Simulation summary

PBE predicts that BaIr₃B₂ (space group P6/mmm) has a V/N of 14 Å³/atom.

r2SCAN+rVV10 predicts that K2PdH6 (space group Fm-3m) has a V/N of 15 Å³/atom.

r2SCAN gives TlLaThN2 (space group I4mm) (no spin) a V/N of 24 Å³/atom.

r2SCAN predicts that Mn4Al5Bi (space group P4/nmm) has a V/N of 16 Å³/atom.

r2SCAN gives ZrCo₂SiC (space group Cmcm) a V/N of 12 Å³/atom.

r2SCAN predicts that Mg₂CoNi₂Si (space group C2/m) has a V/N of 13 Å³/atom.

r2SCAN gives Ru₄SiP (space group Pmn2₁) a V/N of 13 Å³/atom.

r2SCAN predicts that MgCoSi (space group P4/nmm) has a V/N of 14 Å³/atom.

r2SCAN predicts that LaCo₂Ga₈ (space group Pbam) has a V/N of 16 Å³/atom.

PBE predicts that Li₂BaIr₃ (space group P6/mmm) has a V/N of 18 Å³/atom.

vdW-DF-cx gives ordered BeTe₀.₂₅Se₀.₇₅ (space group P-43m) a V/N of 18 Å³/atom.

PBE gives BaRhPb (space group P4/nmm) a V/N of 31 Å³/atom.

r2SCAN+rVV10 predicts that LiSc₂Po₂Te₂ (space group R-3m) has a V/N of 29 Å³/atom.

r2SCAN+rVV10 gives Sc₄C₂PI (space group P-6m2) a V/N of 17 Å³/atom.

r2SCAN+U gives sodium ferrate(VI) (space group Cmcm) a V/N of 13 Å³/atom.

Measurements on CeB2C (R-3m) find a volume of 11.85 Å³/atom (diffraction). r2SCAN+rVV10 predicts that CeB₂C (space group R-3m) has a V/N of 12 Å³/atom.

r2SCAN+rVV10 gives ZnBeS₂ (space group Pmc2₁) (spin-paired calculation) a V/N of 17 Å³/atom.

Measurements on Ca3AsN (Pnma) find a volume of 21.59 Å³/atom (diffraction). r2SCAN predicts that Ca₃AsN (space group Pnma) has a V/N of 21 Å³/atom.

r2SCAN gives Sr₂PtH₆ (space group Cmce) a V/N of 12 Å³/atom.

Experimentally, Nb3Cl7 (Cmce) has a volume of 22.77 Å³/atom (diffraction). r2SCAN+rVV10 predicts that Nb3Cl7 (space group I4/m) has a V/N of 22 Å³/atom.

r2SCAN+rVV10 gives ThSiSe (space group I4/mmm) a V/N of 23 Å³/atom.

As measured, Cs2LiScCl6 (R-3m) has a volume of 27.66 Å³/atom (diffraction). r2SCAN+rVV10 predicts that Cs₂LiScCl₆ (space group P-3m1) has a V/N of 27 Å³/atom.

HSE06+D3 gives CsSb₄O₆Cl (space group P6/mmm) a V/N of 22 Å³/atom.

As measured, LaPd3B (Pm-3m) has a volume of 15.13 Å³/atom (diffraction). r2SCAN gives LaPd₃B (space group Pm-3m) a V/N of 17 Å³/atom.